Simulation summary

NSc3Sn(110) surface (Pm-3m) by r²SCAN → workfunction 2.82 eV
BaMn4O12Sr3 (P-6m2) by Boltzmann equation in r2SCAN+U (remark: without scattering by spins) → r2SCAN+U Boltzmann-transport phonon thermal conductivity anisotropy factor (highest/lowest direction) at T = 300 K 1.30, minimum over directions of the lattice thermal conductivity κ_l at 300 K from Boltzmann transport using r2SCAN with a Hubbard U correction 2.84 W/mK, isotropically averaged lattice contribution to the thermal conductivity at 300 K (DFT+U, r2SCAN functional) 3.12 W/mK
Hf3LiN4(001) surface (I4/mmm) by r²SCAN → E_surf 1.48 J m⁻²
Hf3Se2 (I4/mmm) by optB86b-vdW → net magnetic moment μ 0.00 μB per atom
BiNb2O6F (Imma) by HSE06 → calculated E_gap 3.55 eV
CdCu2S2SnTe2 (Fmm2) by r2SCAN+rVV10 → bulk modulus B_0 61 GPa
stillwellite-type AsBBaO5 by r²SCAN → bulk modulus B_0 84 GPa
SbSe3Te (P-1) by r2SCAN+rVV10 → shear elastic modulus 12 GPa, modulus of elasticity 30 GPa
Ag2O3 (Fdd2) by r2SCAN, from the elastic constants → polycrystalline P-wave velocity V_P 4.56 km/s, shear-wave speed in the polycrystal 2.35 km/s, Θ_D (elastic) 329 K
C4Hf5N (Immm) by r²SCAN → E_form -1.30 eV atom⁻¹
BaO2 (Pa-3), (201) surface by r²SCAN (remark: perhaps lowered by a distortion) → E_surf 0.31 J m⁻²
Ag2CdGeO4(100) surface (I-4) by r²SCAN (remark: perhaps lowered by a distortion) → E_surf 0.58 J m⁻²
AlCu8(301) surface (I4/mmm) by r²SCAN → workfunction 4.86 eV
trigonal F6GeK2 by r²SCAN → shear elastic modulus 17 GPa, modulus of elasticity 43 GPa
SmMo6S8 (R-3) by r2SCAN, from the optical spectrum → ħω_p (Drude) 1.45 eV
C2HfNb2 (Immm) by r²SCAN → density 9.28 g/cm^3, formation energy with respect to competing phases 45 meV atom⁻¹, crystal binding energy relative to isolated atoms 7.63 eV atom⁻¹, N(E_F) 0.27 per eV per atom
ZrOTe (P4/nmm) by r2SCAN's bands fitted to HSE06's (with spin-orbit coupling) → HSE06+SOC band gap of the bands used 1.03 eV
PbMnO(BO3) (Pnma) by r²SCAN → bulk modulus B_0 65 GPa
La6WO12 (R-3) by HSE06 → calculated minimum direct band gap 4.75 eV, calculated E_g^SOC 4.63 eV, density 6.64 g/cm^3, formation energy with respect to competing phases -7 meV atom⁻¹
Nb4Cr2Si5 (Ibam), (010) surface by r²SCAN → E_surf 2.09 J m⁻²
mullite-type Bi2Fe4O9 by PBEsol+DMFT at 600 K with no U on the anions, paramagnetic, at long wavelengths → static electronic refractive index (DFT+DMFT) 2.19
ordered Mg0.5Zn0.5O (P3m1) by r2SCAN with the gap of HSE06, with independent particles → imaginary refractive index k of the film at 633 nm 0.00, thin-film refractive index (n) at λ = 633 nm 1.80
Rh2Ta(100) surface (Pnma) by r²SCAN → workfunction 4.22 eV
C5ScTa4 (R-3m) by r²SCAN → net magnetic moment μ 0.00 μB per atom
Ga2S3 (P-3m1) by HSE06+D3 → E_form -0.69 eV atom⁻¹; vs expt.: Ga2S3 (Cc): formation enthalpy = -516 kJ/mol (298 K, thermochemical tables)
InRh3Zr3 (Cmcm) by r2SCAN with the coupling to phonons → electronic specific heat coefficient γ calculated with r2SCAN 11.64 mJ/(mol K²)
Nb2NiAs (P21/m), (100) surface, no spin by r²SCAN → E_surf 1.88 J m⁻²
ordered Hg0.25Cd0.75Te (I-42m), temperature: 300, mass of: Hg, mass: 65.4 by Boltzmann equation in r2SCAN+rVV10, with Hg's mass set to 65.4 → r2SCAN Boltzmann-transport lattice thermal conductivity κ_lat at 300 K, averaged over x, y and z, with the mass of one element artificially changed 2.23 W/mK, maximum directional κ_L at 300 K from the r2SCAN phonon Boltzmann transport equation with one element's mass modified 2.30 W/mK, minimum over directions of the lattice thermal conductivity κ_l at 300 K from r2SCAN Boltzmann transport with mass substitution on one element 2.20 W/mK, κ_lat anisotropy ratio (max/min) at 300 K from the r2SCAN phonon BTE with mass substitution on a single element 1.04, isotopically pure average lattice thermal conductivity at 300 K (r2SCAN, BTE, one element's mass changed) 2.24 W/mK, mean fractional linewidth ⟨Γ/ω⟩ at T = 300 K from the phonon BTE (r2SCAN, one element assigned a different mass) 3.60 %
Ge2OSc2Sr2 (I4/mmm) by r²SCAN → cell volume per atom 22.6 Å3/atom
GeK2Se3 (P-1) by r2SCAN+rVV10 → shear elastic modulus 9 GPa, modulus of elasticity 22 GPa
ZrNbO4F (Cc) by r²SCAN → net magnetic moment μ 0.00 μB per atom
ordered HgTe0.5S0.5(11-20) surface (R3m) by r2SCAN+rVV10 → E_surf 0.18 J m⁻²